| Crystal | Symmetry | Case | Theory | Remark | Result | observed |
|---|---|---|---|---|---|---|
| Al$_3$As$_2$Sb | P3m1, trigonal | under biaxial strain of -1% in the (0001) plane | DFT-HSE06 | - | calculated smallest direct gap 1.473 eV | - |
| In$_2$AgCuSe$_2$Te$_2$ | P1, triclinic | - | DFT-HSE06 | - | calculated smallest direct gap 0.892 eV | - |
| IrLiTe$_2$ | P6$_3$/mmc, hexagonal | - | vdW-DF3-opt2 | - | calculated smallest direct gap 0.485 eV | - |
| Sn$_6$Si$_3$Ge | R3m, rhombohedral | - | DFT-HSE06 | - | calculated smallest direct gap 0.161 eV | - |
| ZnSc$_2$BaSe$_5$ | I4/mcm, tetragonal | - | DFT-HSE06 | - | calculated smallest direct gap 0.772 eV | - |
| Al$_2$S$_2$Se | Imm2, orthorhombic | constrained to the Ga$_2$S$_2$Se lattice | DFT-PBEsol | - | calculated smallest direct gap 1.069 eV | - |
| YAcNa$_2$S$_4$ | P2/m, monoclinic | under an applied pressure of 3 GPa | M06-SX | - | calculated smallest direct gap 3.582 eV | - |
| PtSO$_4$ | I$\bar{4}$, tetragonal | - | M06-SX | - | calculated smallest direct gap 4.627 eV | - |
| Ga2TeSe | R3m | - | r2SCAN+D3(BJ) | - | calculated smallest direct gap 0.867 eV | GaTe0.5Se0.5 (alloy, monoclinic, C2/m): band gap = 1.8 eV (nanostructure, photoluminescence) |
| AlInPSb | Pmm2, orthorhombic | - | r2SCAN0 | - | calculated smallest direct gap 1.722 eV | - |
| TaCsF$_6$ | Fm$\bar{3}$m, cubic | - | DFT-PBEsol | - | calculated smallest direct gap 6.547 eV | - |
| Ga3PN2 | Cmc21 | - | r2SCAN+rVV10 | - | calculated smallest direct gap 2.236 eV | - |
| 3R-MoS2 | R3m | -2.4% biaxial strain in the (0001) plane, other dimensions held | non-SCC DFTB+LJ (tight binding) | - | calculated smallest direct gap 2.498 eV | - |
| B7P3As2Sb2 | R3m | - | B3LYP | - | calculated smallest direct gap 2.595 eV | - |
| TiRb$_2$F$_4$Cl$_2$ | C2/m, monoclinic | - | DFT-HSE06 | - | calculated smallest direct gap 5.030 eV; G$_H$ 7.10 GPa; aggregate Young's modulus Y (VRH) 18.38 GPa; ν$_H$ 0.295; polycrystalline longitudinal elastic wave velocity v$_l$ 2.843 km s⁻¹; polycrystalline shear wave velocity 1.533 km s⁻¹ | - |
| AlGa$_5$InAs$_7$ | R3m, rhombohedral | - | TASK | - | calculated smallest direct gap 1.181 eV | - |
| Ti$_2$Se$_3$ | R$\bar{3}$c, rhombohedral | under biaxial strain of +0.5% in the (0001) plane | DFT-HSE06 | doubtful | calculated smallest direct gap 0.963 eV | - |
| BaCN$_2$ | R$\bar{3}$m, rhombohedral | (0001)-plane biaxial strain: +1%, cell clamped out of plane | LC-ωPBE | - | calculated smallest direct gap 10.29 eV | - |
| SnHgAg$_2$S$_2$Se$_2$ | Fmm2, orthorhombic | under biaxial strain of +1.2% in the (001) plane | DFT-HSE06 | - | calculated smallest direct gap 0.637 eV; strain-induced change in total energy 1.061 meV per atom; average in-plane normal stress (+ tensile, − compressive) 0.559 GPa | - |
| IrLiK$_2$Cl$_6$ | I4/m, tetragonal | constrained to the Rb$_2$LiIrCl$_6$ lattice | DFT-PBEsol | - | calculated smallest direct gap 1.485 eV | - |
| zinc blende GaSb | F$\bar{4}$3m, cubic | - | DFT-HSE06 | - | calculated smallest direct gap 0.818 eV | band gap = 0.81 eV (zinc blende, 0 K, low-temperature photoluminescence) |
| Ga2TeS | P63mc | - | rVV10 | - | calculated smallest direct gap 0.585 eV | - |
| LaTeCl | P63mc | - | GW (G0W0 from PBE) | - | calculated smallest direct gap 4.106 eV | - |
| Cd$_4$SeTe$_3$ | Pm, monoclinic | (001)-plane biaxial strain: -1.5%, cell clamped out of plane | TPSSh | - | calculated smallest direct gap 1.300 eV | - |
| SnSi3O8 | P-4 | - | LAK | - | calculated smallest direct gap 4.622 eV | - |
| Pb3GeS4 | Amm2 | - | r2SCAN0+SOC | - | calculated smallest direct gap 1.957 eV | - |
| Be$_5$HgS$_3$Se$_3$ | P3m1, trigonal | - | DFT-HSE06 | - | calculated smallest direct gap 2.298 eV | - |
| AlGa$_2$P$_3$ | I$\bar{4}$m2, tetragonal | (001)-plane biaxial strain: +1.5%, cell clamped out of plane | DSH | - | calculated smallest direct gap 2.532 eV | - |
| ZnMgO$_2$ | R3m, rhombohedral | under an applied pressure of 2 GPa | vdW-DF | - | calculated smallest direct gap 1.958 eV | ZnMgO2 (alloy, P63mc): band gap = 4.5 eV (film) |
| 3R-WS$_2$ | - | - | DFT-r2SCAN | - | calculated smallest direct gap 2.059 eV | smallest direct gap = 2.06 eV (3R, 77 K, A exciton transition energy, exciton binding not added) |
| double perovskite Ba$_2$NaO$_6$I | - | - | GLLB-SC | - | calculated smallest direct gap 5.257 eV | - |
| Al2Se3 | Cc | +2% biaxial strain in the (001) plane | HLE16 | - | calculated smallest direct gap 2.392 eV | unstrained Al2Se3 (Cc): band gap = 3.1 eV |